Compound, Symmetry, Case, Theory, Remark, Result, experiment
NaGe3P3, Pmc21, "V_Ge[0] (next to 1 Ge and 2 P), 28 atoms per supercell", r2SCAN meta-GGA, "doubtful: the cell, or its vacuum, may be too small for this result", calculated widest gap near the Fermi level 1.387 eV; calculated gap between filled and empty levels 1.387 eV, "undoped NaGe3P3 (Pmc21): optical gap = 2.06 eV (at an unstated temperature, by diffuse reflectance)"
MgPb3Se4, R-3m, -, r2SCAN meta-GGA, -, calculated widest gap near the Fermi level 0.620 eV; calculated gap between filled and empty levels 0.620 eV, -
Ga3AlP4, Amm2, "In substituting for Ga (site 2 of 2), 1 in 12", DFT (PBE), -, calculated widest gap near the Fermi level 1.457 eV; calculated gap between filled and empty levels 1.457 eV, -
Hf2ZrSe6, P-3m1, "S_Se (site 2 of 3), site fraction 1/24", HSE06@PBE, -, calculated widest gap near the Fermi level 0.945 eV; calculated gap between filled and empty levels 0.945 eV, -
rock-salt LiF, -, -, PBE0@PBE, -, calculated widest gap near the Fermi level 12.26 eV; calculated gap between filled and empty levels 12.26 eV, band gap = 14.0 eV
In2Al3P5, Cm, -, HSE06@PBE, -, calculated widest gap near the Fermi level 2.260 eV; calculated gap between filled and empty levels 2.260 eV, -
Al2SeS, P-6m2, "S_Al[0] (next to 1 Al and 3 Se), 72 atoms per supercell", HSE06 hybrid DFT, -, calculated widest gap near the Fermi level 1.304 eV; calculated gap between filled and empty levels 0.289 eV, -
InGaS2, P-6m2, "Cd_In, site fraction 1/8", revPBE+D3(BJ), -, calculated widest gap near the Fermi level 0.799 eV; calculated gap between filled and empty levels 0.000 eV, -
Sn2S3Se, P3m1, -, PBE+D3(BJ), -, calculated widest gap near the Fermi level 0.537 eV; calculated gap between filled and empty levels 0.537 eV, -
InAlN2, I-42d, "V_In[0], 32 atoms per supercell", r2SCAN meta-GGA, -, calculated widest gap near the Fermi level 0.428 eV; calculated gap between filled and empty levels 0.000 eV, "Al0.5In0.5N (alloy, wurtzite, P63mc): optical gap = 2.56 eV (film, sputtered on sapphire, degenerate n-type 10^20-10^21 cm-3, Burstein-Moss shifted)"
CaC2-II, C2/c, "N substituting for C, 25% N", r2SCAN meta-GGA, -, calculated widest gap near the Fermi level 1.946 eV; calculated gap between filled and empty levels 0.000 eV, -
Al3GaP4, P-43m, "Ge substituting for Ga, 1 in 4", HSE06 hybrid DFT, -, calculated widest gap near the Fermi level 1.901 eV; calculated gap between filled and empty levels 0.000 eV, -
Sn2GeSiO8, Cmm2, "Sb substituting for Sn (site 2 of 2), 1 in 8", RPBE, -, calculated widest gap near the Fermi level 0.949 eV; calculated gap between filled and empty levels 0.000 eV, -
CuPt-ordered GaAlAs2, R3m, -, PBE+D3(BJ), -, calculated widest gap near the Fermi level 0.881 eV; calculated gap between filled and empty levels 0.881 eV, -
rhombohedral Bi2Se3, R-3m, -, HSE06 hybrid DFT, -, calculated widest gap near the Fermi level 0.578 eV; calculated gap between filled and empty levels 0.578 eV, "band gap = 0.27 eV (tetradymite, 298 K)"
GeSi7, Pm, "B_Si (site 1 of 7), site fraction 1/28", GFN1-xTB (tight binding), -, calculated widest gap near the Fermi level 0.206 eV; calculated gap between filled and empty levels 0.000 eV, -
Sb2SSeTe, R3m, "P_S, (0001)-oriented, in-plane biaxial strain of -1.5%, 1 of 7 sites doped", DFT-LDA, -, calculated widest gap near the Fermi level 0.298 eV; calculated gap between filled and empty levels 0.000 eV, -
Ge3Si3N8, R3, "C_N (next to 3 Si), site fraction 1/16", HSE06@PBE, -, calculated widest gap near the Fermi level 2.201 eV; calculated gap between filled and empty levels 2.201 eV; net spin moment of the cell 1 μB; largest spin moment on one atom 0.220 μB, -
KNaBr2F8, I422, "Br_i[0], 24 atoms per supercell", HSE06@PBE, -, calculated widest gap near the Fermi level 2.160 eV; calculated gap between filled and empty levels 1.749 eV; net spin moment of the cell 1 μB; largest spin moment on one atom 0.304 μB, -
InAlSb2, I-42d, "Al_Sb[0], 32 atoms per supercell", PBE+D3(BJ), -, calculated widest gap near the Fermi level 0.446 eV; calculated gap between filled and empty levels 0.000 eV, -
GaP, R-3m, -, DFT (PBE), -, calculated widest gap near the Fermi level 0.762 eV; calculated gap between filled and empty levels 0.762 eV, "GaP (phase not stated): band gap = 2.24 eV (indirect, fundamental absorption edge)"
LiBaH3, Pm-3m, -, HSE06 hybrid DFT, -, calculated widest gap near the Fermi level 3.332 eV; calculated gap between filled and empty levels 3.332 eV, -
Mo2SSe3, P3m1, "I_Se (site 1 of 3), site fraction 1/12", r2SCAN+D3(BJ), -, calculated widest gap near the Fermi level 0.544 eV; calculated gap between filled and empty levels 0.000 eV, -
Zr3N2O3, Cmc21, -, HSE06@PBE, -, calculated widest gap near the Fermi level 4.244 eV; calculated gap between filled and empty levels 4.244 eV, -